formula; symmetry; system; theory; result; measured
Pd2Pb; P63/mmc; -2% biaxial strain in the (0001) plane; r2SCAN meta-GGA; "unit-cell parameter a 4.567 angstrom; unit-cell parameter c 5.860 angstrom; mass density 13.18 g cm⁻³; average nearest-neighbor distance ⟨d_NN⟩ 2.734 angstrom; min. Pd–1NN distance 2.637 angstrom; longest center-to-vertex distance in the Pd coordination polyhedron 3.016 angstrom"; -
Zn4Pd3Mn; No. 123; under biaxial strain of -2% in the (001) plane; DFT (PBEsol); "unit-cell parameter a 2.992 angstrom; unit-cell parameter c 12.04 angstrom; mass density 9.794 g cm⁻³; average nearest-neighbor distance ⟨d_NN⟩ 2.590 angstrom; min. Mn–1NN distance 2.567 angstrom; longest center-to-vertex distance in the Mn coordination polyhedron 2.992 angstrom"; -
C18H10F2N2O4; P-1; at 3 GPa; r2SCAN+D3(BJ); "unit-cell parameter a 3.751 angstrom; lattice parameter b 7.995 angstrom; unit-cell parameter c 10.83 angstrom; mass density 1.887 g cm⁻³; average nearest-neighbor distance ⟨d_NN⟩ 1.172 angstrom; dilatation ΔV/V -11.81 %"; -
CdZn4Se4Te; R3m; -; HSE06 hybrid DFT; "unit-cell parameter a 4.134 angstrom; unit-cell parameter c 51.33 angstrom; mass density 5.361 g cm⁻³; average nearest-neighbor distance ⟨d_NN⟩ 2.510 angstrom; min. Se–1NN distance 2.467 angstrom; longest center-to-vertex distance in the Se coordination polyhedron 2.633 angstrom"; -
PtSn2TaS8; No. 10; under biaxial strain of +0.5% in the (001) plane; r2SCAN+rVV10; "unit-cell parameter a 6.232 angstrom; lattice parameter b 3.604 angstrom; unit-cell parameter c 11.55 angstrom; mass density 5.571 g cm⁻³; average nearest-neighbor distance ⟨d_NN⟩ 2.498 angstrom; min. Sn–1NN distance 2.551 angstrom"; -
Co4SrBaP8; No. 123; external pressure of 3 GPa; r2SCAN meta-GGA; "unit-cell parameter a 6.524 angstrom; unit-cell parameter c 5.382 angstrom; mass density 5.135 g cm⁻³; average nearest-neighbor distance ⟨d_NN⟩ 2.286 angstrom; min. P–1NN distance 2.143 angstrom; longest center-to-vertex distance in the P coordination polyhedron 2.250 angstrom"; -
VHf2TiO8; No. 21; under biaxial strain of -1% in the (100) plane; r2SCAN meta-GGA; "unit-cell parameter a 5.532 angstrom; lattice parameter b 9.937 angstrom; unit-cell parameter c 5.447 angstrom; mass density 6.475 g cm⁻³; average nearest-neighbor distance ⟨d_NN⟩ 1.957 angstrom; ε_zz (z normal to the (100) plane) 1.412 %"; -
BiYO4; No. 141; -; r2SCAN meta-GGA; "unit-cell parameter a 7.312 angstrom; unit-cell parameter c 6.996 angstrom; mass density 6.426 g cm⁻³; average nearest-neighbor distance ⟨d_NN⟩ 2.047 angstrom; min. O–1NN distance 1.998 angstrom; longest center-to-vertex distance in the O coordination polyhedron 1.998 angstrom"; -
AlAu3Sr2Ge4; No. 115; -; r2SCAN meta-GGA; "unit-cell parameter a 4.363 angstrom; unit-cell parameter c 11.14 angstrom; mass density 8.485 g cm⁻³; average nearest-neighbor distance ⟨d_NN⟩ 2.746 angstrom; min. Al–1NN distance 2.657 angstrom; longest center-to-vertex distance in the Al coordination polyhedron 2.657 angstrom"; -
IrZr6Sb2; No. 189; under biaxial strain of +1.2% in the (0001) plane; r2SCAN meta-GGA; "unit-cell parameter a 7.970 angstrom; unit-cell parameter c 3.628 angstrom; mass density 8.179 g cm⁻³; average nearest-neighbor distance ⟨d_NN⟩ 2.878 angstrom; min. Ir–1NN distance 2.690 angstrom; longest center-to-vertex distance in the Ir coordination polyhedron 2.690 angstrom"; -
Ag2S3; No. 166; external pressure of 5 GPa; r2SCAN+D3(BJ); "unit-cell parameter a 3.605 angstrom; unit-cell parameter c 22.30 angstrom; mass density 6.194 g cm⁻³; average nearest-neighbor distance ⟨d_NN⟩ 2.520 angstrom; min. Ag–1NN distance 2.506 angstrom; longest center-to-vertex distance in the Ag coordination polyhedron 2.577 angstrom"; -
SnCa2O4; No. 55; under biaxial strain of +2% in the (100) plane; HSE06 hybrid DFT; "unit-cell parameter a 5.682 angstrom; lattice parameter b 9.952 angstrom; unit-cell parameter c 3.331 angstrom; mass density 4.634 g cm⁻³; average nearest-neighbor distance ⟨d_NN⟩ 2.161 angstrom; min. Sn–1NN distance 2.034 angstrom"; SnCa2O4 (orthorhombic Pb2PtO4-type, Pbam): a = 5.75, b = 9.699, c = 3.266 Å (powder XRD, on the paper's own axes)